Crystal & Space group & System & Theory & Result & lab value \\
\hline
monoclinic KCa$_{3}$GaAl$_{2}$Ge$_{3}$O$_{14}$ & #8 & gap: G0W0 & derived from HSE06, and from the Bethe-Salpeter equation (on r2SCAN's bands, from G0W0's gap), with any spin-orbit correction & photon energy of the first bright exciton, with its try's spin-orbit shift 5.43 eV & - \\
tetragonal TlCuZn$_{2}$As$_{2}$S$_{6}$ & #121 & temperature: 300 & r2SCAN meta-GGA & lattice thermal conductivity along c at 300 K by the Boltzmann equation in r2SCAN 0.58 W/(m K) & - \\
wurtzite gallium(III) arsenide & #186 & wavelength: 850, thickness: 600, diameter: 5, bias: 1.2, gap: HSE06, bands: hse06 & HSE06, with r2SCAN's spin-orbit correction & calculated band gap in the photodiode 1.24 eV & - \\
tetragonal SrCrF$_{4}$ & #140 & - & Boltzmann equation in the hybrid HSE06 & share of the lattice thermal conductivity that is tunnelling between modes at 300 K by the Boltzmann equation in HSE06 9.03 %; mean width of the phonons, as a share of their frequency, in HSE06 at 300 K 3.4 % & - \\
hexagonal Sc$_{2}$AsSe & #194 & - & r2SCAN meta-GGA & volume 20.6 Å³ per atom & - \\
tetragonal Nb$_{8}$V$_{2}$Tc$_{4}$O$_{7}$ & #123 & - & r2SCAN meta-GGA & bulk modulus 236 GPa & - \\
cubic LiCuGa$_{2}$ & #225 & - & r2SCAN+rVV10 & width of the hyperbolic range of photon energy 0.00 eV; chroma C* 4; lightness L* 90; redness a* -2; yellowness b* -3; least plasma energy over polarisations 8.03 eV & - \\
SmTaO4 & P2/c & - & r2SCAN meta-GGA & volume 12.9 Å³ per atom & - \\
triclinic ordered Ga$_{1.5}$Al$_{1.5}$O$_{4}$ & #2 & - & r2SCAN meta-GGA & volume 12.0 Å³ per atom & - \\
rhombohedral Sr$_{4}$PbTe$_{5}$ & #166 & - & r2SCAN+rVV10 & volume 36.5 Å³ per atom & - \\
cubic boron nitride (BN) & #223 & - & HSE06, on the structure from r2SCAN, of the electrons alone, at long wavelengths & birefringence in HSE06 0.000; refractive index in HSE06 1.621 & BN (hexagonal layered (hBN), P63/mmc): size of the birefringence 0.9 (single crystal, at 250 nm, optically negative, imaging spectroscopic ellipsometry); BN (phase not stated): refractive index 2.117 (at 589 nm, cation coordination 4, mean if anisotropic) \\
hexagonal KMgB$_{4}$ & #191 & spin-orbit: if heavy & linear response in r2SCAN & electron-phonon coupling λ 0.80 & - \\